{"formula": "AlB₃N₄", "sg": "Imm2", "xc": "DFT (LDA)", "remark": "doubtful", "hole eff. mass (directional harmonic avg.) [m_0]": 1.121}
{"formula": "La₂MnSnO₆", "sg": "C2/m", "case": "+1% axial strain in the [100] direction", "xc": "DFT-PBEsol", "largest on-site spin moment [μ_B]": 3.963, "strain energy [meV atom⁻¹]": 0.540, "uniaxial stress (tension positive) [GPa]": 1.358}
{"formula": "InGa3Al2P6", "sg": "Pm", "case": "+1% uniaxial strain along [010]", "xc": "DFT-PBE", "remark": "doubtful", "CBM effective mass [m_0]": 0.21}
{"formula": "TaNb₃C₂N₂", "sg": "Cm", "case": "-1% axial strain in the [010] direction", "xc": "DFT (LDA)", "average DOS within approximately ±0.2 eV of the Fermi level [states/eV per atom]": 0.425, "strain energy [meV atom⁻¹]": 0.565, "uniaxial stress (tension positive) [GPa]": -1.502}
{"formula": "VZrCN", "sg": "P3m1", "xc": "DFT-PBEsol", "ΔE_f [eV atom⁻¹]": -0.7}
{"formula": "CuTe₂I", "sg": "P2₁/c", "case": "[001], [010] shear strain component = +2.25%", "xc": "DFT-HSE06", "calculated band gap E_g [eV]": 1.5, "experiment": "unstrained CuTe2I (P21/c): optical gap = 1.2 eV (single crystal, 298 K, spectral reflectance)"}
{"formula": "Ti₄Ni₇Ga₂", "sg": "Pbam", "xc": "DFT-PBE", "ΔE_f [eV atom⁻¹]": -0.4}
{"formula": "CdZnTe₂", "sg": "R3m", "xc": "PW91", "ΔE_f [eV atom⁻¹]": -0.4}
{"formula": "Cu₄In₃Sn", "sg": "Pmm2", "case": "-2% axial strain in the [100] direction", "xc": "PET-OMat-S (machine-learned potential)", "strain energy [meV atom⁻¹]": 1.074, "uniaxial stress (tension positive) [GPa]": -0.815}
{"formula": "InGaTe2", "case": "sheet", "xc": "DFT-r2SCAN", "remark": "doubtful", "EA [eV]": 4.0}
{"formula": "ZnMn3O7", "sg": "R-3", "xc": "DFT-PBEsol", "hole eff. mass (directional harmonic avg.) [m_0]": 4.890, "largest on-site spin moment [μ_B]": 2.413}
{"formula": "Tl₂Cu₂SnS₄", "sg": "Ibam", "xc": "DFT (LDA)", "calculated band gap E_g [eV]": 0.0, "experiment": "band gap = 1.4 eV (powder)"}
{"formula": "Mn₂SbAs", "sg": "P6̄m2", "xc": "PET-OMat-S (machine-learned potential)", "ΔE_f [eV atom⁻¹]": -0.1}
{"formula": "Pb₃C₂Ge", "sg": "P3m1", "xc": "PET-OMAD-S (machine-learned potential)", "remark": "without LO-TO splitting", "top zone-centre optical mode [cm-1]": 541}
{"formula": "Nd₂CrSbO₆", "sg": "I4mm", "xc": "PBE+U", "cell length a [Å]": 5.329, "lattice parameter c [Å]": 10.60}
{"formula": "InGa₂P₃", "sg": "P3m1", "case": "under biaxial strain of +0.5% in the (0001) plane", "xc": "DFT-PBEsol", "remark": "doubtful", "static k value": 14}
{"formula": "Ti₂CN", "sg": "P4/mmm", "xc": "DFT-PBEsol", "remark": "without LO-TO splitting", "top zone-centre optical mode [cm-1]": 614}
{"formula": "NaCl-type tin selenide", "xc": "r²SCAN+rVV10", "theoretical density [g/cm^3]": 6.125, "nearest-neighbor distance averaged over all atoms [Å]": 2.992, "cell length a [Å]": 5.985, "minimum distance from Sn to any other atom [Å]": 2.992, "experiment": "a = 6.02 Å (halite, 298 K); SnSe (orthorhombic distorted rock salt, Pnma): density = 6.18 g/cm³ (300 K)"}
{"formula": "barium manganite", "sg": "R3m", "xc": "DFT-r2SCAN", "remark": "doubtful", "CBM effective mass [m_0]": 3.22}
{"formula": "In₃GaTeSe₃", "sg": "P3m1", "case": "+2.4% biaxial strain parallel to (0001), zero out-of-plane strain", "xc": "PBE+D3(BJ)", "nearest-neighbor distance averaged over all atoms [Å]": 2.679, "shortest center-to-vertex distance in the Te coordination polyhedron [Å]": 2.705, "maximum first-shell Te–neighbour separation r_max [Å]": 2.705}
{"formula": "MnCoSn₂O₆", "sg": "R3", "case": "under biaxial strain of +1.5% in the (0001) plane", "xc": "DFT-PBE", "remark": "not the ground state", "volume per atom [Å3/atom]": 12}
{"formula": "KAlV₃O₈", "sg": "Cm", "xc": "PBE+U", "volume per atom [Å3/atom]": 11}
{"formula": "Sr₅Co₂Cr₃O₁₄", "sg": "P1", "xc": "PBE+U", "largest on-site spin moment [μ_B]": 3.110}
{"formula": "CdFeSe₂", "sg": "Cm", "xc": "SevenNet-0 (machine-learned potential)", "remark": "doubtful", "bulk modulus B_0 [GPa]": 37}